Calculated properties

Task: estimate the PBE result for Mg₃ZnO₄ [No. 166].
Answer: reciprocal of the direction-averaged inverse hole effective mass 1.117 m_e

Q: What does GFN1-xTB (tight binding) give for hcp Sn?
A: The average volume per atom is 20.0 Å3/atom.
In the lab, Sn (I41/amd) shows a volume of 27.06 Å³/atom (298 K, diffraction).

Q: What does MACE-MPA-0 (machine-learned potential) give for Li₄CaCdSn₂ [No. 166]?
A: The average volume per atom is 20.6 Å3/atom.

Task: estimate the r²SCAN result for Na₅NiSN₂ [No. 123] (remark: doubtful: it includes the strain energy of another functional's geometry).
Answer: ΔE_f -0.37 eV/atom

Q: What does r²SCAN+D3(BJ) give for CdMgSSe [No. 156]?
A: The calculated bandgap energy is 2.28 eV.

Q: What does PBE give for Ge₂Bi₂Te₅ [No. 8] (+2% biaxial strain in the (100) plane, other dimensions held) (remark: doubtful)?
A: The reciprocal of the direction-averaged inverse hole effective mass is 0.539 m_e.

Task: estimate the PBEsol result for GaInO₃ [No. 161].
Answer: ΔE_f -1.79 eV/atom

Q: What does MACE-MPA-0 (machine-learned potential) give for orthorhombic Mo₂C (-0.5% biaxial strain in the (001) plane)?
A: The strain energy E_s is 0.945 meV per atom and the mean in-plane normal stress in the tension-positive convention is -2.415 GPa.

Q: What does LDA give for VTiCN [P4/mmm] (+1% uniaxial strain along [001])?
A: The average volume per atom is 8.9 Å3/atom.

Task: estimate the GFN1-xTB (tight binding) result for C [No. 166] (started as R-3m (form 2)).
Answer: average volume per atom 8.6 Å3/atom
Experiment gives C (Fd-3m) a volume of 5.67 Å³/atom (diffraction).

Q: What does r²SCAN give for BaTaPO₂ [No. 123]?
A: The ΔE_f is -2.16 eV/atom.

Q: What does PBE+D3(BJ) give for TaTe₂ [No. 194]?
A: The lowest zone-centre optic mode frequency (negative when imaginary) is 21.55 1/cm.

Q: What does r²SCAN give for fluorite-type PtAl₂ [No. 225] (on the lattice of PtGa2)?
A: The mean density of states in a window of roughly ±0.2 eV centred on E_F is 0.380 states/eV per atom, the mean carrier speed at the Fermi energy is 10.37 10⁵ m/s, the Voigt–Reuss–Hill shear modulus is 44.17 GPa, the Young's modulus (Voigt–Reuss–Hill average) is 119.3 GPa, the second-order elastic constant C11 is 181.4 GPa and the second-order elastic constant C12 is 108.3 GPa.

Q: What does PBE+D3(BJ) give for Al₄SeS₃ [No. 187]?
A: The average volume per atom is 22.2 Å3/atom.

Task: estimate the r²SCAN result for TiZr₂Ta₅Si₄ [No. 35] (-3% uniaxial strain along [010]).
Answer: mean density of states in a window of roughly ±0.4 eV centred on E_F 0.545 states/eV per atom and uniaxial tensile stress (negative in compression) -9.784 GPa

Q: What does SevenNet-0 (machine-learned potential) give for TaW2MoP4 [Pmm2] (+1% uniaxial strain along [100])?
A: The average volume per atom is 14.9 Å3/atom.

Q: What does LDA give for LiAu₃O₂ [No. 166]?
A: The reciprocal of the direction-averaged inverse hole effective mass is 0.232 m_e, the Voigt–Reuss–Hill shear modulus is 6.34 GPa, the Young's modulus (Voigt–Reuss–Hill average) is 18.70 GPa, the second-order elastic constant C11 is 122.7 GPa and the second-order elastic constant C12 is 112.3 GPa.

Q: What does PBE give for CdMgS₂ [No. 160] (+1% biaxial strain in the (0001) plane)?
A: The strain energy E_s is 1.428 meV per atom and the mean in-plane normal stress in the tension-positive convention is 0.960 GPa.

Task: estimate the PBE result for Al₃SbAs₂ [No. 156].
Answer: crystal density 3.802 g/cm3, average nearest-neighbor distance ⟨d_NN⟩ 2.515 Å, cell length a 4.170 Å, unit cell dimension c 10.23 Å and mean bond length between the Al site and its 4 nearest neighbours 2.556 Å

Task: estimate the MACE-MPA-0 (machine-learned potential) result for ZrTiV₂O₈ [No. 44].
Answer: lowest zone-centre optic mode frequency (negative when imaginary) -131.3 1/cm

Task: estimate the LDA result for GaVGe₂ [No. 160] (at 1 GPa).
Answer: average volume per atom 15.7 Å3/atom

Q: What does rigid-ion Morse (force field) give for MgZnO₂ [No. 59] (-2% biaxial strain in the (010) plane)?
A: The strain energy E_s is 8.708 meV per atom and the mean in-plane normal stress in the tension-positive convention is -7.910 GPa.

Task: estimate the HSE06 result for SnGe₄C [No. 4].
Answer: calculated bandgap energy 1.01 eV

Task: estimate the HSE06@PBE result for CsRbH₂ [No. 166].
Answer: calculated lowest direct band-gap energy E_dir 3.485 eV